Calculated properties

At the AM05 level, WSiC2 in P3m1, No. 156 shows a formation energy of 0.23 eV/atom.

According to TPSS, cubic CaTiO3 has a computed smallest direct gap of 2.444 eV. Measurements on CaTiO3 (orthorhombic perovskite, Pnma) find a smallest direct gap of 3.5 eV (Gamma-Gamma, approximate).

According to PET-MAD-S 1.6 (machine-learned potential), Ag8SnSe6 in Pmn2_1, No. 31 has a volume of 23.3 Å³/atom. Measurements on it find a volume of 22.80 Å³/atom (diffraction).

At the LAK level, ilmenite CdSnO3 in R-3 (remark: doubtful: it includes the strain energy of another functional's geometry) shows an energy relative to the C2/m structure of -106.6 meV/atom.

At the MACE-MPA-0 (machine-learned potential) level, TiSnN2 in R-3m, No. 166 (external pressure of 7.5 GPa) shows a volume of 12.3 Å³/atom.

According to PBE+D3(BJ), ReMoSe2S2 in P3m1, No. 156 has a computed band gap of 0.00 eV.

At the PBE+D3 level, hcp Au (-1.6% (11-20) biaxial strain) shows a lowest optical phonon at the zone centre (negative if imaginary) of 26.84 cm⁻¹.

At the MS2 level, MgZn5S6 in P3m1, No. 156 (remark: doubtful: it includes the strain energy of another functional's geometry) shows a formation energy of -0.93 eV/atom.

At the LDA level, CoAuAl3 in P3m1 (+1% uniaxial strain along [0001]) shows a density of states within about 0.2 eV of the Fermi level of 0.226 states/eV per atom, an energy relative to the unstrained cell of 1.077 meV/atom and a uniaxial stress, positive in tension of 2.393 GPa.

According to r2SCAN, Li2HfWO6 in P4/m, No. 83 has a hole mass (harmonic mean over directions) of 1.784 m_e.

According to PBEsol, CoNi2Si6 in I4/mmm, No. 139 (external pressure of 6 GPa) has a density of states within about 0.2 eV of the Fermi level of 0.135 states/eV per atom.

According to PBE, NbMoNi6 in P-6m2 has a volume of 12.1 Å³/atom.